Simulation summary

ReO3-type WO<sub>3</sub> by r²SCAN -> clamped-ion permittivity ε<sub>∞</sub> computed with the r2SCAN functional 7.85 [experimental value: WO3 (P21/c): electronic permittivity 5 (300 K)]
HoTeF [No. 164] by r²SCAN+rVV10 -> E<sub>f</sub> -2.46 eV/atom
antifluorite Be<sub>2</sub>C by HSE06+D3 -> volume 6.4 A^3/atom [experimental value: volume 6.77 Å³/atom (diffraction)]
GdCuSi [P63/mmc] by r²SCAN -> volume 19.1 A^3/atom
Ca4Pd3 [P6/mmm] by r²SCAN -> volumetric mass density 4.80 g/cm3, ΔE vs. competing phases 329 meV/atom, cohesion energy 3.25 eV/atom, DOS at the Fermi level 0.53 per eV per atom
CsInSe2 [C2/c] by r²SCANh -> E<sub>f</sub> -1.15 eV/atom
YbBrF [No. 129] by r²SCAN+rVV10 -> magnetic moment 0.00 Bohr magnetons per atom
LiAgB2O4 [P1] by r²SCAN+rVV10 -> volumetric mass density 4.11 g/cm3, cohesion energy 5.70 eV/atom
MnLi₂H₄ [No. 227] by r²SCAN -> volume 8.8 A^3/atom
TiSi3O8 [P3221] by HSE -> E<sub>f</sub> -2.97 eV/atom
K<sub>2</sub>CoO<sub>3</sub> [No. 63] by r²SCAN -> E<sub>f</sub> -1.31 eV/atom
La<sub>2</sub>Cu<sub>2</sub>O<sub>5</sub> [No. 13] by r²SCAN -> magnetic moment 0.00 Bohr magnetons per atom
Gd<sub>2</sub>IrPt<sub>3</sub> [No. 166] by r²SCAN -> volumetric mass density 16.23 g/cm3, cohesion energy 6.41 eV/atom, DOS at the Fermi level 0.85 per eV per atom
BeV<sub>4</sub>N<sub>5</sub> [No. 160] by r²SCAN -> volume 8.3 A^3/atom
BaFe2Te3 [Pm] by r²SCAN+rVV10 -> maximum local magnetic moment 3.19 μB, magnetization 0.00 T, ferromagnetic stabilization energy relative to the lowest competing magnetic order -128 meV per magnetic atom
K<sub>2</sub>MnTe<sub>2</sub> [No. 72] by HSE -> calculated minimum direct energy gap 3.42 eV
ZnAl<sub>2</sub>S<sub>4</sub> [No. 121] by r²SCAN -> magnetic moment 0.00 Bohr magnetons per atom
NaBrF<sub>2</sub> [No. 12] by r²SCAN -> magnetic moment 0.00 Bohr magnetons per atom
La<sub>2</sub>YScO<sub>6</sub> [No. 146] by r²SCAN -> volume 14.6 A^3/atom
PdCuSn [No. 194] by r²SCAN -> G-modulus 14 GPa, modulus of elasticity 41 GPa
AgRuF<sub>7</sub> [No. 11] by r²SCAN+rVV10 -> E<sub>f</sub> -1.76 eV/atom
OsRbO₃ [No. 194] by r²SCAN -> calculated minimum direct energy gap 0.91 eV
monoclinic NiP<sub>2</sub> by r²SCANh -> calculated minimum direct energy gap 1.19 eV, volumetric mass density 4.57 g/cm3 [experimental value: band gap 0.5 eV (monoclinic, polycrystal, thermal gap extrapolated to 0 K, resistivity vs temperature), density 4.576 g/cm³ (x-ray)]
B<sub>2</sub>C<sub>2</sub>N [No. 141] by r²SCAN -> magnetic moment 0.00 Bohr magnetons per atom